compound, space group, system, measured, method, remark, result
Ba3Sr, P-6m2, "Lu substituting for Ba (next to 12 Ba), 1 in 27", -, hybrid DFT (HSE06), -, D(E) averaged from about 0.4 eV below to about 0.4 eV above E_F 1.477 states/eV per atom
Zr₃Ir₂NiZnAl₂, Cm, -, -, DFT (LDA), -, D(E) averaged from about 0.4 eV below to about 0.4 eV above E_F 0.586 states/eV per atom
MoSi₇C₈, P3m1, "B-for-C substitution (site 2 of 8), 12.5% B", -, DFT (LDA), -, D(E) averaged from about 0.4 eV below to about 0.4 eV above E_F 0.161 states/eV per atom
Sc₆PtTe₂, P31m, -, -, DFT (r2SCAN), -, D(E) averaged from about 0.4 eV below to about 0.4 eV above E_F 0.997 states/eV per atom
Ta7In, Cmmm, -, -, DFT (LDA), -, D(E) averaged from about 0.4 eV below to about 0.4 eV above E_F 0.846 states/eV per atom
Ba₂LaPd₄Sn₃, C222, "Sr-for-Ba substitution, 1 in 6", -, optPBE-vdW, -, D(E) averaged from about 0.4 eV below to about 0.4 eV above E_F 0.615 states/eV per atom
Fe₆Co₅Ni, P-3m1, -, -, hybrid DFT (HSE06), -, D(E) averaged from about 0.4 eV below to about 0.4 eV above E_F 0.316 states/eV per atom; spin polarization near E_F -34.66 %; maximum atom-resolved spin moment 3.416 μB
InBi, P4/nmm, -, -, DFT (LDA), -, D(E) averaged from about 0.4 eV below to about 0.4 eV above E_F 0.356 states/eV per atom
SnGe₅, P-3m1, "neutral native Sn interstitial, 36-atom cell", -, DFT (LDA), "doubtful: the cell, or its vacuum, may be too small for this result", D(E) averaged from about 0.4 eV below to about 0.4 eV above E_F 0.203 states/eV per atom
WMoGeSi3, P4/mmm, -, -, HSE12, -, D(E) averaged from about 0.4 eV below to about 0.4 eV above E_F 0.060 states/eV per atom
ordered Fe₃Ga₀.₂Al₀.₈, P4/mmm, "Os-for-Fe substitution (site 3 of 6), 6.67% Os", -, DFT (r2SCAN), -, D(E) averaged from about 0.4 eV below to about 0.4 eV above E_F 0.473 states/eV per atom; spin polarization near E_F -34.03 %; total spin moment m_s of the cell 35.37 μB; maximum atom-resolved spin moment 2.765 μB
Fe₃Ge, Cmcm, -, "Fe3Ge (Pm-3m): ordered moment 2.2 μB (for Fe, magnetization and Mossbauer spectroscopy)", MS-B86bl, -, D(E) averaged from about 0.4 eV below to about 0.4 eV above E_F 0.576 states/eV per atom; spin polarization near E_F -13.12 %; maximum atom-resolved spin moment 2.254 μB
MgTa3B8, P6/mmm, "Ca substituting for Mg, 1 in 4", -, MVS, -, D(E) averaged from about 0.4 eV below to about 0.4 eV above E_F 0.229 states/eV per atom
Ca₂NiAgC, P4/mmm, "Li-for-Ni substitution, 25% Li", -, DFT (r2SCAN), -, D(E) averaged from about 0.4 eV below to about 0.4 eV above E_F 0.387 states/eV per atom
TaW, P-1, "neutral W vacancy (site 4 of 4), 32-atom cell", -, DFT (r2SCAN), -, D(E) averaged from about 0.4 eV below to about 0.4 eV above E_F 0.786 states/eV per atom
Nb3Mo3CoCu, R3, "Li substituting for Cu, 1 in 4", -, DFT-PBEsol, -, D(E) averaged from about 0.4 eV below to about 0.4 eV above E_F 1.092 states/eV per atom; spin polarization near E_F 3.81 %; total spin moment m_s of the cell 4.48 μB; maximum atom-resolved spin moment 0.756 μB
Ti₂TaSn, P4₂/mmc, "neutral Ta-on-Sn antisite defect, 32-atom cell", -, OFR2, -, D(E) averaged from about 0.4 eV below to about 0.4 eV above E_F 1.244 states/eV per atom
Hf4ZrC2N3, I4mm, "neutral Zr vacancy, 50-atom cell", -, DFT-PBEsol, -, D(E) averaged from about 0.4 eV below to about 0.4 eV above E_F 0.254 states/eV per atom
Ca3GeN, Pm-3m, "Pb substituting for Ge, 1 in 8", -, hybrid DFT (HSE06), -, D(E) averaged from about 0.4 eV below to about 0.4 eV above E_F 0.537 states/eV per atom
Rh₂CuAl₈, C2/m, -, -, hybrid DFT (HSE06), -, D(E) averaged from about 0.4 eV below to about 0.4 eV above E_F 0.246 states/eV per atom
Y₅Bi₄Te, I4/m, "neutral Y-on-Bi antisite defect, 30-atom cell", -, EV93, -, D(E) averaged from about 0.4 eV below to about 0.4 eV above E_F 0.473 states/eV per atom
Nb₆PtAl, Pm-3, -, -, r2SCAN+SOC, -, D(E) averaged from about 0.4 eV below to about 0.4 eV above E_F 1.111 states/eV per atom
Sr3ReO6, I4/m, -, -, DFT-PBEsol, -, D(E) averaged from about 0.4 eV below to about 0.4 eV above E_F 0.401 states/eV per atom; spin polarization near E_F 40.98 %; maximum atom-resolved spin moment 0.422 μB
HfNb₂Se₆, -, "Ta-for-Nb substitution in a sheet, 1 in 6", -, DFT (r2SCAN), "doubtful: the cells may differ in a second way, such as a distortion that only some of them made, so their differences needn't come from the stated change", D(E) averaged from about 0.4 eV below to about 0.4 eV above E_F 0.295 states/eV per atom
SnGe₁₃, Imm2, "neutral Ge vacancy (site 2 of 7), 28-atom cell", -, hybrid DFT (HSE06), -, D(E) averaged from about 0.4 eV below to about 0.4 eV above E_F 0.116 states/eV per atom
CuAgSb₂, Pm, -, -, DFT (r2SCAN), -, D(E) averaged from about 0.4 eV below to about 0.4 eV above E_F 0.421 states/eV per atom
ordered Nb₃Te₀.₅S₀.₅, Pm-3, -, -, DFT (r2SCAN), -, D(E) averaged from about 0.4 eV below to about 0.4 eV above E_F 0.528 states/eV per atom; shear modulus (VRH average) 82.53 GPa; Young's modulus (Voigt–Reuss–Hill average) 213.3 GPa; ν_VRH 0.292; polycrystalline longitudinal sound velocity 5.713 km/s; v_t (polycrystal) 3.094 km/s
GaB₄P₄Sb, Imm2, -, -, hybrid DFT (HSE06), -, D(E) averaged from about 0.4 eV below to about 0.4 eV above E_F 0.010 states/eV per atom
L12 Ni₃Ge, -, "Ag-for-Ge substitution, 1 in 8", -, DFT-PBEsol, -, D(E) averaged from about 0.4 eV below to about 0.4 eV above E_F 0.946 states/eV per atom; spin polarization near E_F -5.55 %; total spin moment m_s of the cell 1.166 μB; maximum atom-resolved spin moment 0.053 μB
Ti₆NbBi, Amm2, "neutral Ti vacancy (site 3 of 4), 32-atom cell", -, DFT (LDA), -, D(E) averaged from about 0.4 eV below to about 0.4 eV above E_F 1.352 states/eV per atom
NbVSi, Pnma, -, -, hybrid DFT (HSE06), -, D(E) averaged from about 0.4 eV below to about 0.4 eV above E_F 0.314 states/eV per atom
Ti₄InC₂P, P-6m2, "Mg-for-Ti substitution (site 2 of 2), 1 in 16", -, r2SCAN+D3(BJ)-ATM, -, D(E) averaged from about 0.4 eV below to about 0.4 eV above E_F 0.464 states/eV per atom